First-principles data

YScInN3 [P3m1], neutral In-on-Sc antisite (site 1 of 2), 36-atom cell
functional: LDA
calculated widest gap near the Fermi level: 1.081 eV
calculated gap between filled and empty levels: 1.081 eV

ordered Si1.5Ge0.5C [I-4m2], (100) facet, 8.2-Å-thick slab
functional: PBE
work function: 4.5 eV

SnGe3S4Se4, atomically thin sheet
functional: RPBE+D3
remark: doubtful
electron affinity: 5.3 eV

ordered Sn0.75Ge0.25O2 [Immm], point defect Sb_Sn (site 1 of 2), 1 of 6 replaced
functional: LDA
calculated widest gap near the Fermi level: 0.312 eV
calculated gap between filled and empty levels: 0.000 eV

4H-germanium, (0001) facet, H-terminated 13.3 Å slab
functional: HSE06
calculated band gap: 0.8 eV

LaY [P63/mmc], (10-10) surface, 9.6 Å film
functional: PBE
surface energy: 0.9 J/m²

CdZn5S5Se [P3m1], neutral point defect Va_Zn (site 1 of 5), 36-atom simulation cell
functional: vdW-DF-C09
remark: doubtful: the moment doesn't fit the electron count, so bands are partly filled on this k-mesh
net spin moment of the cell: 0.703 μB
largest spin moment on one atom: 0.138 μB

EuAgAs [P63/mmc]
functional: LDA
remark: doubtful
density of states within about 0.4 eV of the Fermi level: 1.030 states/eV per atom
spin polarisation near the Fermi level: 78.88 %

Sn2Mo2S7Se [Pm], neutral point defect Se_Mo (next to 6 S), 24 atoms per supercell, pure elements as reference
functional: PET-OMAD-S (machine-learned potential)
remark: doubtful: it includes the strain energy of another functional's geometry
formation energy: 3.1 eV

Ga3As2Sb [I-4m2], (100) facet, 4.1-Å-thick slab
functional: HSE06
ionization energy: 5.2 eV

Al3B2P5 [Imm2]
functional: PBE
lattice constant a: 3.583 Å
lattice constant b: 18.49 Å
lattice constant c: 5.096 Å
density: 2.532 g/cm³
mean distance to the nearest neighbour: 2.131 Å
shortest distance between two atoms: 2.003 Å

ThAsTe [P4/nmm]
functional: PBEsol
density of states within about 0.4 eV of the Fermi level: 0.310 states/eV per atom
shear modulus (Hill average): 40.93 GPa
Young's modulus (Hill average): 105.8 GPa
elastic constant C11: 128.3 GPa
elastic constant C12: 66.14 GPa
elastic constant C13: 62.01 GPa

BiSbTe3 [R3m], atomically thin sheet, 2 ML
functional: PBE+D3(BJ)
remark: doubtful
electron affinity: 4.3 eV

BaHfTe3 [Pnma]
functional: PET-OMat-S (machine-learned potential)
remark: without LO-TO splitting
highest zone-center phonon: 162 cm⁻¹

sodium hydride (NaH) [Fm-3m]
functional: r2SCAN
hole mass (harmonic mean over directions): 1.539 m_e

Li2ZrWO6 [R3], point defect Mo_W, 1 of 4 replaced
functional: BLYP
remark: doubtful: it includes the strain energy of another functional's geometry
substitution energy: 1.2 eV

BaSr2Si6N2O12 [P-3]
functional: WC
remark: doubtful: it includes the strain energy of another functional's geometry
energy of mixing from Ba3Si6N2O12 and Sr3Si6N2O12 in the P-3 structure: 1.388 meV/atom

SnSSe [C2/m], atomically thin sheet, 1L nanosheet
functional: HSE06@PBE
calculated band gap: 1.5 eV
experiment: SnSSe (alloy, P-3m1): band gap 1.59 eV (nanostructure, diffuse reflectance)

B1 rubidium chloride, (001) facet, 16.7-Å-thick slab
functional: HSE06@PBE
calculated smallest direct gap: 6.030 eV
experiment: bulk RbCl (Fm-3m): band gap 8.3 eV

SiGe [Cm], Bi substituting for Ge (site 4 of 5), 4% Bi
functional: PBEsol
lattice constant a: 13.07 Å
lattice constant b: 3.934 Å
lattice constant c: 9.631 Å
mean distance from the doped site to its 4 nearest neighbours: 2.682 Å
change in volume per atom: 1.246 %

Zn6P3BrCl2 [P31m]
functional: PBEsol+D3(BJ)
formation energy: -0.3 eV per atom

ZrCuSi2 [P4/nmm], point defect In_Si (8-fold site), 1 of 16 replaced
functional: SevenNet-0 (machine-learned potential)
substitution energy: 0.9 eV

Ti2CN [P-3m1]
functional: PBE
lattice constant a: 2.990 Å
lattice constant c: 5.141 Å

AlBNAs [P-6m2]
functional: PBE+D3(BJ)
volume: 15 Å³ per atom